Calculated properties

Ag-Cu-Ni-Sn compound Ag3CuNi2Sn2 [Pm], +2% uniaxial strain along [001], other dimensions held by DFT-r2SCAN -> energy relative to the unstrained structure 2.901 meV per atom, applied uniaxial stress (σ > 0 for tension) 2.918 GPa
Al2As4BIn [Pm] by PET-OMat-S+D3(BJ) (machine-learned potential) -> ΔEf -0.1 eV atom⁻¹
CoPtNi2Si4 [Pm] by DFT-r2SCAN -> a-axis lattice constant 5.186 angstrom, cell length b 3.384 angstrom, unit cell dimension c 5.738 angstrom, D_calc 7.978 g/cm³, avg. NN distance rNN 2.285 angstrom, β angle of the conventional unit cell 90.43 degrees
gallium aluminum oxide (GaAlO3) [R3m], -2% uniaxial strain along [1-100] by PBE+D3(BJ) -> energy relative to the unstrained structure 2.334 meV per atom, applied uniaxial stress (σ > 0 for tension) -3.701 GPa
ordered HgS0.5Te0.5 [P-4m2], +1.5% uniaxial strain along [001], other dimensions held by Stillinger-Weber (force field) -> energy relative to the unstrained structure 1.428 meV per atom, applied uniaxial stress (σ > 0 for tension) 1.042 GPa
ScInAl2N4 [I-4] by PET-OMAD-S (machine-learned potential) -> ΔEf -1.1 eV atom⁻¹
B4 MgS by DFT-PBEsol (remark: without LO-TO splitting) -> top zone-centre optical mode 338 cm^-1 [experiment: MgS (Fm-3m): highest zone-centre phonon = 240 cm⁻¹ (infrared spectroscopy)]
K3CoF6 [Fm-3m], +4.5% biaxial strain in the (001) plane, other dimensions held by DFT-PBEsol -> computed VBM–CBM gap 0.0 eV